First-principles data

GGA-PBE run on orthorhombic Na₂SiO₃ (Cmc2₁) finished: cell parameter a = 10.623 angstrom, unit cell dimension b = 6.155 angstrom; vs lab value: a = 10.43, b = 6.02, c = 4.81 Å (diffraction, on the paper's own axes)
r²SCAN run on Na3AlF6 (P21/c) finished: cell parameter a = 5.354 angstrom, unit cell dimension b = 5.585 angstrom, unit-cell parameter c = 9.361 angstrom, unit-cell angle β = 124.57 degrees; vs lab value: a = 5.392, b = 5.601, c = 7.756 Å (monoclinic alpha phase, powder, 5 K, P21/n setting, neutron diffraction, on the paper's own axes)
r²SCAN run on cerussite (PbCO₃) (Pnma) finished: cell parameter a = 6.095 angstrom, unit cell dimension b = 5.189 angstrom, unit-cell parameter c = 8.529 angstrom; vs lab value: a = 5.19 Å (oP20, on the paper's own axes)
r²SCAN run on delta-TiH₂ finished: cell parameter a = 4.405 angstrom; vs lab value: a = 4.44 Å (fcc, made by self-propagating combustion synthesis, X-ray diffraction)